When monoclinic YInSc₂Al₂N₆ (Cm) (shear strain of +3% between the [001] and [010] directions) is calculated with PBEsol, the static relative permittivity is 43.

When trigonal CsYSnCl₆ (P312) ((0001) plane strained biaxially by -1.5%) is calculated with mBEEF, the volume is 37 A^3/atom.

When alpha-ZnP2 (P43212) (-1.5% uniaxial strain along [001]) is calculated with PBEsol, the volume is 19 A^3/atom. As measured, unstrained ZnP2 (P43212) has a volume of 19.82 Å³/atom (diffraction).

We ran GFN1-xTB (tight binding) on zinc-blende Si₀.₅Ge₀.₅ (F-43m) (+2.25% [110] uniaxial strain) and found that its energy difference ΔE with respect to the unstrained lattice is 3.585 meV atom⁻¹ and its uniaxial stress (tension positive) is 2.214 GPa.

We ran r²SCAN on tetragonal ordered Ga₀.₂Al₀.₈N (I4/m) (+0.5% [001] uniaxial strain) and found that its energy difference ΔE with respect to the unstrained lattice is 0.192 meV atom⁻¹ and its uniaxial stress (tension positive) is 1.663 GPa.

When tetragonal ordered Pt₄PdZn₀.₅Hg₀.₅ (I4/mmm) is calculated with MACE-MPA-0 (machine-learned potential), the C44 is 66.23 GPa, the ν_VRH is 0.377, the speed of sound (longitudinal, polycrystalline) is 3.932 km s⁻¹, the transverse acoustic velocity vT in polycrystalline form is 1.749 km s⁻¹ and the θD from the mean sound velocity is 234.2 K.

When Na4CuI5 (Immm) is calculated with GW (G0W0@r2SCAN), the calculated smallest valence-to-conduction band gap at the same k-point is 3.241 eV.

When rhombohedral K₂BaW₂O₈ (R-3m) is calculated with CHGNet 0.3.0 (machine-learned potential), the polycrystalline shear modulus in the Voigt-Reuss-Hill approximation is 3.83 GPa, the isotropic Young's modulus in the Voigt–Reuss–Hill (VRH) scheme is 10.84 GPa, the C11 is 30.38 GPa, the C12 is 17.53 GPa, the C13 is 12.94 GPa and the C33 is 46.24 GPa.